Calculations on fluorite-type germanium(IV) oxide with HISS yield a theoretical smallest valence-to-conduction band gap at the same k-point of 3.825 eV. Experiment gives GeO2 (rutile, P42/mnm) a band gap of 4.68 eV (10 K, optical absorption).
With HSE06, we obtain for RbMgH2F (P4/mmm) (+2.25% uniaxial strain along [110]) a theoretical smallest valence-to-conduction band gap at the same k-point of 4.867 eV, a total energy per atom referenced to zero strain of 1.673 meV/atom and an applied uniaxial stress (σ > 0 for tension) of 1.693 GPa.
Calculations on RbCsBr2 (R-3m) with GW (G0W0@r²SCAN) yield a theoretical smallest valence-to-conduction band gap at the same k-point of 7.023 eV.
Calculations on magnesium dicarbide (#136) with HSE06 yield a theoretical smallest valence-to-conduction band gap at the same k-point of 3.937 eV.
With r²SCAN+rVV10, we obtain for tetragonal argentic oxide a theoretical smallest valence-to-conduction band gap at the same k-point of 0.473 eV.
Calculations on BeGeSb2 (I-42d) with HSEsol yield a theoretical smallest valence-to-conduction band gap at the same k-point of 0.894 eV.
Calculations on aluminium nitride (#136) (ε_biax = +1% in the (110) plane) with B3PW91 yield a theoretical smallest valence-to-conduction band gap at the same k-point of 5.493 eV. Experiment gives AlN (F-43m) a smallest direct gap of 5.93 eV (film, spectroscopic ellipsometry).
Calculations on Li2CdSnS4 (I-42m) with HSE06 yield a theoretical smallest valence-to-conduction band gap at the same k-point of 3.054 eV and a harmonic average of the effective mass of holes over crystal directions of 0.607 m0. In the lab, Li2CdSnS4 (Pmn21) shows an optical gap of 3.26 eV (diffuse-reflectance spectroscopy).
With HSE06, we obtain for KSSeTl (#24) a theoretical smallest valence-to-conduction band gap at the same k-point of 1.580 eV.
With LDA, we obtain for C4F12P2 (#2) (P = 1 GPa) a theoretical smallest valence-to-conduction band gap at the same k-point of 3.990 eV.
With TASK, we obtain for ZnWO4 (P2/c) (+2.4% uniaxial strain along [001]) a theoretical smallest valence-to-conduction band gap at the same k-point of 3.739 eV.
With PBEsol, we obtain for K2NaInF6 (I4/m) a theoretical smallest valence-to-conduction band gap at the same k-point of 5.501 eV.
Calculations on Cd2In2O5 (#160) with sX-LDA yield a theoretical smallest valence-to-conduction band gap at the same k-point of 1.483 eV.
Calculations on BeCd4Se3Te2 (#44) (P = 3 GPa) with HSE06 yield a theoretical smallest valence-to-conduction band gap at the same k-point of 1.496 eV.
With r²SCAN+D3(BJ)-ATM, we obtain for Na3O8P2Sc (#12) a theoretical smallest valence-to-conduction band gap at the same k-point of 4.853 eV.
Calculations on Cd4HgTe6Zn (#156) with TASK yield a theoretical smallest valence-to-conduction band gap at the same k-point of 1.125 eV.